Computed values

hexagonal BaAg2Sn3 (P6/mmm, No. 191) by BLYP -> formation energy -0.22 eV/atom
tetragonal KAlF2Cl2 (P4/mmm, No. 123) by HSE03 -> volume 18.4 Å³/atom
rhombohedral FrKF2 (R-3m, No. 166), under biaxial strain of -3.6% in the (0001) plane by r²SCAN (remark: without LO-TO splitting) -> highest zone-center phonon frequency 259 cm-1
LiMoOsIn (F-43m) by r²SCAN (remark: without LO-TO splitting) -> highest zone-center phonon frequency 413 cm-1
monoclinic Li2SnPbSe3 (Cm, No. 8) by HSE06 -> density 5.382 g/cm³, mean distance to the nearest neighbour 2.593 Å, lattice constant a 13.70 Å, lattice constant b 4.313 Å, lattice constant c 6.799 Å, β of the conventional cell 117.7 °
alpha-AgGaO2 (R-3m), +3% shear strain between [11-20] and [0001] by HSE06 -> calculated band gap 2.02 eV; vs measured: unstrained AgGaO2 (3-layer polytype, R-3m): band gap 2.5 eV (powder, diffuse reflectance)
cubic TiTaW2 (F-43m, No. 216) by rVV10 -> formation energy -0.03 eV/atom
orthorhombic Al5As3Se3 (Pmm2, No. 25) by r²SCAN -> formation energy -0.80 eV/atom